According to PBEsol, Pb2SSe (P4/nmm) has a volume of 27.1 Å³/atom.
At the PBE+D3(BJ) level, MoWSe3Te (P3m1) (2 + 2 superlattice) shows a volume of 20.8 Å³/atom.
According to PBEsol, Al2GaInAsP2Sb (Pm) (superlattice with 3/3 periodicity) has a volume of 24.2 Å³/atom.
At the PET-OMAD-S (machine-learned potential) level, ZrNbCN (P4/mmm) (3 + 3 superlattice) shows a volume of 11.5 Å³/atom.
At the PBE level, TiSnSe4 (I-4) (remark: doubtful) shows a volume of 32.0 Å³/atom.
At the SevenNet-0 (machine-learned potential) level, MgCuBe4 (F-43m) shows a volume of 10.1 Å³/atom.
At the MACE-MPA-0 (machine-learned potential) level, Th2P2SeS (P21/m) (2 + 2 superlattice) shows a volume of 22.1 Å³/atom.
At the PET-OMat-S (machine-learned potential) level, Pb (Fm-3m) shows a volume of 32.5 Å³/atom. Experimentally, it has a volume of 30.32 Å³/atom (diffraction).